Crystal, Symmetry, Case, Theory, Volume [Å³/atom], measured
tetragonal Sr2CdPBi, #123, -, DFT-PBEsol, 32, -
Ru2MoNiAl4, P4mm, -, DFT-HSE06, 13, -
orthorhombic ScZr2Au3Al3, #38, -, PBEsol+SOC, 18, -
α-Ga4GeO8, #12, -, DFT-PBEsol, 11, volume = 10.84 Å³/atom (diffraction)
MoPt4Ni3, I4/mmm, at 6 GPa, PET-OMat-S (machine-learned potential), 13, -
orthorhombic Ba2Lu2O5, #46, +1.5% (100) biaxial strain, DFT-r2SCAN, 18, -
hexagonal Zr3O, #182, +1.5% (11-20) biaxial strain, PET-MAD-S 1.6 (machine-learned potential), 18, unstrained Zr3O (R-3c): volume = 17.83 Å³/atom (diffraction)
PbSn2CdS4, P2/m, -, DFT-PBEsol, 23, -
trigonal In5Ga3Se7S, #156, +0.8% (0001) biaxial strain, MACE-MPA-0+D3(BJ) (machine-learned potential), 28, -
BaCaRh2O8, C2, -, DFT-PBEsol, 15, -
tetragonal Nb3Cu4, #139, -, MS-B86bl, 15, -
rhombohedral FeNi, #166, -, MEAM (force field), 11, FeNi (P4/mmm): volume = 11.49 Å³/atom (diffraction)
tetragonal TaPd2Ni, #139, -, HISS, 14, -
Pb2AgCuS2F2, P-4m2, -, DFT-HSE06, 18, -
rhombohedral Tl3AsS3, #160, -, DFT (LDA), 24, volume = 26.41 Å³/atom (diffraction)
tetragonal BaYCo2O5, #123, non-spin-polarized, DFT-r2SCAN, 12, BaYCo2O5 (P4/mmm): volume = 12.61 Å³/atom (diffraction)
tetragonal CdSnTe2, #123, -, DFT-PBEsol, 29, -
CdV2Se4, C2/m, -, PET-OMat-S (machine-learned potential), 21, -
WNb3Se8, P-6m2, -, vdW-DF2, 25, -
orthorhombic gold difluoride, #64, -, optB88-vdW, 16, -
trigonal Sn7Ge4C, #156, -, DFT-PBEsol, 28, -
LiNbO3-type TiMnO3, -, -2.4% (0001) biaxial strain, DFT-r2SCAN, 10, unstrained TiMnO3 (R-3): volume = 10.89 Å³/atom (diffraction)
molybdenum, -, -, MACE-MPA-0 (machine-learned potential), 16, volume = 15.59 Å³/atom (diffraction)
rhombohedral CdZn6Se7, #160, +0.75% (0001) biaxial strain, PET-OMat-S (machine-learned potential), 25, -